Task: estimate the PBEsol result for the In₃Al₂As₄Sb(0 1 0) surface in No. 8 (film thickness 4.3 Å).
Answer: computed smallest direct gap 1.642 eV

Q: What does LDA give for a two-dimensional (2D) nanosheet of rhombohedral SbI₃ in No. 148 (layer count 1)?
A: The computed smallest direct gap is 2.268 eV.
When bulk SbI3 (R-3) is measured, the band gap is 2.2 eV.

Q: What does PBE+D3 give for a sheet of rhombohedral Bi2Se3 in R-3m (1 layer)?
A: The computed smallest direct gap is 1.407 eV.
In the lab, Bi2Se3 (tetradymite-type layered, R-3m) shows an optical gap of 0.58 eV (few layers, film, 4 layers, optical absorption).

Q: What does PBE0@PBE give for a two-dimensional (2D) nanosheet of As₂Se₃ in No. 12 (layer count 1)?
A: The computed smallest direct gap is 1.966 eV.
As measured, bulk As2Se3 (phase not stated) has a smallest direct gap of 2.2 eV (single crystal, optical absorption and photoconduction).